When TaWCo6 (P-6m2) (no spin) is calculated with MS2, the average DOS within approximately ±0.2 eV of the Fermi level is 0.834 states/eV per atom and the relative energy (reference: run with ferromagnetic initial moments) is 38.10 meV per Co atom. We ran DFT (PBEsol) on Ru2Ir2Co (R3m) and found that its magnetization M is 0.26 μB per atom. When BaSrHf₂O₆ (#38) is calculated with DFT-LDA, the cell volume per atom is 13.8 Å³ per atom. We ran LDA (VWN) on FeNi (Pm$\bar{3}$m) and found that its average DOS within approximately ±0.2 eV of the Fermi level is 1.716 states/eV per atom, its average electron speed at the Fermi level is 2.469 10⁵ m/s, its spin polarization near the Fermi level is -79.10 % and its largest atomic spin magnetic moment is 2.757 Bohr magnetons. Measurements on FeNi (alloy, Fm-3m) find an ordered moment of 2.6 μB (for Fe, neutron diffuse scattering). When ZnPtF$_6$ (R$\bar{3}$) ([11$\bar{2}$0] axis strained uniaxially by -1%) is calculated with DFT (PBEsol), the cell volume per atom is 12.3 Å³ per atom. As measured, unstrained ZnPtF6 (R-3) has a volume of 12.37 Å³/atom (diffraction). When CdSe (P6$_3$mc) is calculated with PBEsol+D3(BJ), the cell volume per atom is 27.0 Å³ per atom. We ran DFT (PBEsol) on ZnGaPS (R3m) (-1.5% biaxial strain in the (0001) plane) and found that its E$_{strain}$ is 5.361 meV/atom and its average of the two in-plane principal stresses (tension taken as positive) is -2.803 GPa. When HfSiC$_2$ (Cm) is calculated with DFT (PBE) (remark: doubtful: it includes the strain energy of another functional's geometry), the formation energy per atom is -0.09 eV/atom. We ran DFT (PBE) on MgCo$_2$O$_3$ (P3m1) and found that its largest atomic spin magnetic moment is 2.547 Bohr magnetons. When zinc-blende MgSe is calculated with r2SCAN+D3(BJ), the calculated energy gap is 3.41 eV. Experimentally, MgSe (F-43m) has a band gap of 4.05 eV (zinc blende, 300 K). We ran GFN1-xTB (tight binding) on In2PAs (F-43m) and found that its cell volume per atom is 27.2 Å³ per atom. We ran DFT (PBE) on fcc Cd (remark: doubtful) and found that its cell volume per atom is 22.6 Å³ per atom. Experimentally, Cd (P63/mmc) has a volume of 21.59 Å³/atom (diffraction). When GeSi$_4$C (P3m1) (-2% biaxial strain parallel to (0001)) is calculated with DFT (PBEsol), the average DOS within approximately ±0.2 eV of the Fermi level is 0.180 states/eV per atom and the average of the two in-plane principal stresses (tension taken as positive) is -3.647 GPa. We ran SevenNet-0 (machine-learned potential) on PbZnSeTe (R3m) (remark: without LO-TO splitting) and found that its highest Γ-point phonon frequency is 165 cm^-1. When NaCaLaCl$_6$ (P312) is calculated with AM05, the incompressibility is 29 GPa. We ran HSE03 on rutile MnF$_2$ and found that its calculated energy gap is 4.60 eV. Measurements on it find a band gap of 9.0 eV (rutile). We ran PET-MAD-S 1.6 (machine-learned potential) on GaAl$_2$PAs$_2$ (I$\bar{4}$m2) and found that its minimum optical phonon frequency ω$_{min}$ at the Γ point (imaginary modes negative) is 87.92 cm^-1. When ordered NiGe$_{0.25}$Si$_{0.75}$ (R3) (-1.5% biaxial strain parallel to (10$\bar{1}$0)) is calculated with DFT (PBE), the cell volume per atom is 11.8 Å³ per atom. When zinc-blende InN ([111] axis strained uniaxially by -2%) is calculated with PET-OMat-S (machine-learned potential), the E$_{strain}$ is 3.968 meV/atom and the σ (uniaxial, tension positive) is -3.899 GPa. We ran DFT (PBE) on ordered Ta$_{0.5}$Nb$_{0.5}$Ru (P4/mmm) (-1.6% biaxial strain parallel to (001)) and found that its average DOS within approximately ±0.2 eV of the Fermi level is 0.830 states/eV per atom and its average electron speed at the Fermi level is 4.199 10⁵ m/s. We ran PBE0@PBE on a 2D sheet of Sb$_2$Te$_3$ and found that its electron affinity χ is 3.59 eV. When ordered VGe$_{0.5}$Sn$_{0.5}$ (R3m) is calculated with DFT (PBEsol), the formation energy per atom is 0.43 eV/atom. We ran hybrid DFT (HSE06) on a 2D sheet of VOBr and found that its calculated energy gap is 2.44 eV. When Li$_2$MnCoP$_2$ (P$\bar{4}$m2) (-1% biaxial strain parallel to (001)) is calculated with DFT (PBEsol), the average DOS within approximately ±0.2 eV of the Fermi level is 0.557 states/eV per atom, the E$_{strain}$ is 1.799 meV/atom and the average of the two in-plane principal stresses (tension taken as positive) is -2.136 GPa.